1. BaOs$_{4}$B$_{4}$ (space group P4$_{2}$/n), gap: HSE06: Meep, on r2SCAN mask's difference in best focus between two pitches 6.7 nm, contrast of the mask's dense lines 96.0 %
2. Cu2CdPtO4 (space group C2/m): HSE06 computed band gap 1.99 eV
3. Mg$_{3}$Ni$_{4}$O$_{8}$ (space group P23), temperature: 300: Boltzmann equation in PET-OMat, on a structure that the potential relaxed and DFT didn't mean lattice thermal conductivity at 300 K by the Boltzmann equation in a learned potential 11.15 W/(m K), lattice thermal conductivity in its best direction at 300 K by the Boltzmann equation in a learned potential 11.15 W/(m K), lattice thermal conductivity in its worst direction at 300 K by the Boltzmann equation in a learned potential 11.15 W/(m K), ratio of the best direction's lattice thermal conductivity to the worst's at 300 K by the Boltzmann equation in a learned potential 1.00, mean lattice thermal conductivity with one isotope of each element at 300 K by the Boltzmann equation in a learned potential 11.24 W/(m K), mean width of the phonons, as a share of their frequency, at 300 K by the Boltzmann equation in a learned potential 1.39 %
4. LaAuO$_{2}$ (space group P2/c): r2SCAN volume 18.3 Å³/atom
5. Sc$_{17}$CO$_{6}$N$_{10}$ (space group C2/m): r2SCAN width of the clear window above the lowest plasmon 0.41 eV, chroma C* 28, lightness L* 32, redness a* 19, yellowness b* -21, least plasma energy over polarisations 3.93 eV
6. Tm$_{5}$S$_{7}$ (space group C2/m): r2SCAN+rVV10 bulk modulus 92 GPa
7. NbMo7AsSe (space group P4mm): r2SCAN+D4 volume 16.7 Å³/atom
8. V$_{2}$CH$_{2}$ (space group P-3m1): r2SCAN resistivity at 300 K 12.5 μΩ cm
9. SnS (space group P2$_{1}$3): r2SCAN+rVV10 formation energy -0.48 eV/atom [measured: SnS (Pnma): formation enthalpy = -0.5275 eV/atom (298 K)]
10. TiGeSi (space group Fdd2), spin-orbit: if heavy: phonons alone in r2SCAN, at 300 K phonon-limited resistivity at 300 K 13.19 μΩ cm, mean free path of electrons at 300 K in r2SCAN, with any correction for spin-orbit coupling 11.0 nm
11. Ni$_{5}$SnTe$_{2}$ (space group I4/mmm): r2SCAN+rVV10 volume 16.8 Å³/atom
12. TlPb2BiAsF5 (space group P3m1): rev-vdW-DF2 formation energy -1.78 eV/atom
13. Bi$_{2}$PoO$_{2}$ (space group I4/mmm): Meep, on r2SCAN wire-grid extinction ratio at 365 nm 37.1 dB, wire-grid transmittance at 365 nm 63 %
14. hexagonal BaAl2O4 (space group P63), temperature: 600: Boltzmann equation in PET-MAD, on a structure that the potential relaxed and DFT didn't mean width of the phonons, as a share of their frequency, at 600 K by the Boltzmann equation in a learned potential 13.10 %
15. spinel Cu2GeO4 (space group I41/amd): Boltzmann equation in r2SCAN+U (remark: without scattering by spins) ratio of the best direction's lattice thermal conductivity to the worst's at 300 K by the Boltzmann equation in r2SCAN+U 3.88, lattice thermal conductivity in its worst direction at 300 K by the Boltzmann equation in r2SCAN+U 6.62 W/(m K), mean lattice thermal conductivity in r2SCAN+U at 300 K 19.3 W/(m K)
16. NaCu$_{3}$TiSe$_{4}$ (space group Cm): HSE06 computed least direct gap 2.38 eV, density 4.88 g/cm³, energy above competing phases 22 meV/atom
17. WB (space group P6$_{3}$/mmc): r2SCAN depth of absorption at 30.4 nm by TDDFT 21.4 nm, depth of absorption at 58.4 nm by TDDFT 5.6 nm, reflectance at 30.4 nm by TDDFT 0.38 %, reflectance at 58.4 nm by TDDFT 40.4 %
18. VO$_{2}$F (space group P2$_{1}$/c): r2SCAN bulk modulus 17 GPa
19. CuBS$_{2}$ (space group Pna2$_{1}$): HSE06 computed least direct gap 3.50 eV [measured: CuBS2 (I-42d): band gap = 3.61 eV (powder, UV-Vis diffuse reflectance)]
20. LiCaN (space group P21/c): HSE06 computed least direct gap 2.61 eV
21. AlCr$_{3}$RhO$_{12}$ (space group R-3): r2SCAN+U volume 14.1 Å³/atom
22. BiCu$_{7}$O$_{12}$ (space group Im-3): r2SCAN+U density 7.27 g/cm³, energy above competing phases 115 meV/atom
23. Li$_{5}$AgTa$_{2}$Te$_{8}$ (space group P-42m): r2SCAN shear modulus 5 GPa, Young's modulus 12 GPa
24. Cd$_{2}$InAsS$_{2}$(010) surface (space group Cmc2$_{1}$): r2SCAN+rVV10 surface energy 0.53 J/m2
25. RuTeSe (space group Pmn2$_{1}$): HSE06 volume 20.3 Å³/atom
26. CoGa2O4 (space group Fd-3m): r2SCAN bulk modulus 198 GPa
27. YSc2Au3Sb4 (space group I-42d), temperature: 600, bands: hse06, carriers: holes, doping: 19: strained cells' levels (r2SCAN, without spin-orbit coupling) holes' deformation potential 0.7 eV
28. TiW$_{2}$Re (space group F-43m): r2SCAN density 16.20 g/cm³, energy above competing phases 36 meV/atom, cohesive energy 7.28 eV/atom, states at Fermi level 0.43 per eV per atom
29. TiMoGeSi$_{3}$ (space group P4mm): r2SCAN (remark: the magnetic order is undecided) largest atomic moment 0.23 μB, magnetisation 0.00 T, size of the spin polarisation at Fermi level 0.00 %, lead of parallel spins over the best other order -3 meV per magnetic atom
30. UV(BO$_{3}$)$_{2}$ (space group R-3), temperature: 300, grain: 50: Boltzmann equation in the hybrid HSE06 (remark: without scattering by spins) mean lattice thermal conductivity at 300 K by the Boltzmann equation in HSE06 8.03 W/(m K), lattice thermal conductivity in its worst direction at 300 K by the Boltzmann equation in HSE06 7.08 W/(m K), ratio of the best direction's lattice thermal conductivity to the worst's at 300 K by the Boltzmann equation in HSE06 1.20, mean lattice thermal conductivity in HSE06 at 300 K in grains of 50 nm 3.8 W/(m K)
31. Cs$_{2}$InAlSe$_{4}$ (space group C2/c): r2SCAN bulk modulus 23 GPa
32. KSc$_{2}$Te$_{4}$(0001) surface (space group R-3m): r2SCAN work function 2.77 eV